tetragonal BeMgS4Zn2 (I-42m) by optB86b-vdW → computed band gap 2.96 eV
monoclinic Al6NiTi (C2/m), 83% unlike-species pairs, C2/m ordering by PBEsol+DMFT → largest lasting moment of a d shell in the paramagnet 0.159 μB, largest instantaneous moment of a d shell 1.671 μB, mass enhancement of the quasiparticles 1.132
trigonal AgF6GaSn (P3), lattice parameters set to InSnGaF6 values by HSE06+BSE → binding energy of the lowest direct exciton 2.728 eV, energy of the lowest bright exciton 3.911 eV
trigonal As2O6Ra (P-31m) by HSE06 (remark: doubtful) → hole mass (harmonic mean over directions) 1.795 m_e
rhombohedral ordered Sc2Cd0.5Zn0.5Cu (R-3m), (0001) biaxial strain, ε = -0.75% by HSEsol+SOC → density of states within about 0.2 eV of the Fermi level 0.558 states/eV per atom, energy relative to the unstrained cell 1.225 meV/atom, mean in-plane stress, positive in tension -1.504 GPa
orthorhombic B2Ni5 (Cmmm), in the ferromagnetic phase by HISS (remark: doubtful: the cell isn't fully relaxed) → density of states within about 0.4 eV of the Fermi level 0.219 states/eV per atom, spin polarisation near the Fermi level -16.09 %, largest spin moment on one atom 0.968 μB
rhombohedral AlInMgO6Pb (R3) by MACE-MPA-0 (machine-learned potential) → shear modulus (Hill average) 70.62 GPa, Young's modulus (Hill average) 184.0 GPa, elastic constant C11 283.2 GPa, elastic constant C12 128.0 GPa, elastic constant C13 93.64 GPa, elastic constant C33 221.2 GPa
Sc3Cu (Pm-3m) by r2SCAN → volume 20.4 Å³/atom
hexagonal Kr (P63/mmc), uniaxial strain ∥ [1-100]: +2%, transverse dimensions constant by HSE06+BSE → binding energy of the lowest direct exciton 2.052 eV, energy of the lowest bright exciton 6.580 eV, refractive index at 589 nm with excitons 1.443; vs measured: unstrained Kr (solid, Fm-3m): exciton binding energy = 1.5 eV (Frenkel exciton ground state), refractive index = 1.346 (at 546.1 nm, solid at the triple point)
trigonal CdMgSe6Zn4 (P3m1) by PET-OMAD-S (machine-learned potential) → volume 23.9 Å³/atom
tetragonal Co2InNi (P4/mmm) by r2SCAN → density of states within about 0.2 eV of the Fermi level 0.731 states/eV per atom, mean Fermi velocity 2.691 10⁵ m/s, spin polarisation near the Fermi level -42.70 %, largest spin moment on one atom 1.853 μB
tetragonal Cd2GeTe4 (I-42m) by PBEsol → lowest optical phonon at the zone centre (negative if imaginary) 43.32 cm⁻¹
tetragonal Ba2Ga4Hg3Pd (P-4m2) by r2SCAN → volume 24.3 Å³/atom
hexagonal Fe4GaN2Zn (P-6m2) by r2SCAN → volume 10.7 Å³/atom
CBr2O4 (Pna21) by rVV10 (remark: doubtful) → hole mass (harmonic mean over directions) 3.261 m_e
orthorhombic Ag2BaSbZn (Imm2) by PET-MAD-S 1.6 (machine-learned potential) → lowest optical phonon at the zone centre (negative if imaginary) 42.90 cm⁻¹
tetragonal AgFeZn2 (P4/mmm) by PBEsol → net magnetic moment 0.49 μB/atom
Ni3Sb4 (C2/m), at 2.5 GPa by r2SCAN → lattice constant a 12.21 Å, lattice constant b 3.992 Å, lattice constant c 5.413 Å, density 8.641 g/cm³, mean distance to the nearest neighbour 2.573 Å, shortest distance from Sb to its first shell of neighbours 2.533 Å
monoclinic BiO2TeY (P21/m) by WC → mean electron effective mass 0.83 m_e
cubic N2Np (Fm-3m) by LDA → density of states within about 0.2 eV of the Fermi level 1.203 states/eV per atom, mean Fermi velocity 1.220 10⁵ m/s, spin polarisation near the Fermi level 87.27 %, shear modulus (Hill average) 115.4 GPa, Young's modulus (Hill average) 304.5 GPa, elastic constant C11 527.9 GPa
tetragonal GePbTe6 (P4/mmm), (110) biaxial strain, ε = +2.4% by r²SCAN+rVV10 → density of states within about 0.2 eV of the Fermi level 0.380 states/eV per atom, mean in-plane stress, positive in tension 1.380 GPa
tetragonal Co3FeMn4 (P4/mmm) by LDA → bulk modulus 253 GPa
orthorhombic CaGa2Se2Te2 (Cccm), (001) biaxial strain, ε = +1.2% by TASK → computed band gap 1.80 eV
rhombohedral KNbO3 (R3m), +1% biaxial strain in the (10-10) plane by PET-OMat-S (machine-learned potential) → volume 13.8 Å³/atom; vs measured: unstrained KNbO3 (P4mm): volume = 12.98 Å³/atom (diffraction)
tetragonal PtSi3Sr (I4mm) by PBEsol → volume 18.2 Å³/atom
orthorhombic CFI3 (Pnma), under 3 GPa by r²SCAN+D3(BJ) → lattice constant a 8.129 Å, lattice constant b 10.08 Å, lattice constant c 6.542 Å, density 5.101 g/cm³, mean distance to the nearest neighbour 1.834 Å, shortest distance from C to its first shell of neighbours 1.356 Å
trigonal Ba3H14SrZn3 (P31m) by PBEsol → computed band gap 0.88 eV
orthorhombic Hg2MgTe3 (Imm2) by PBEsol → volume 34.2 Å³/atom
cubic B12Zr (Fm-3m) by r2SCAN → density of states within about 0.4 eV of the Fermi level 0.096 states/eV per atom
Sr2CaBi2 (Cmc21), +3% biaxial strain in the (001) plane, other dimensions held by r2SCAN (remark: doubtful: it relaxed to a cell whose proportions differ from the given one's by over 8%) → energy relative to the unstrained cell 15.12 meV/atom, mean in-plane stress, positive in tension 1.964 GPa
PdInF6 (C2/m) by r²SCAN+rVV10 → computed band gap 0.00 eV
Ni (Fm-3m), +0.5% biaxial strain in the (110) plane by ADP (force field) → volume 11.0 Å³/atom; vs measured: unstrained Ni (Fm-3m): volume = 10.94 Å³/atom (293 K, diffraction)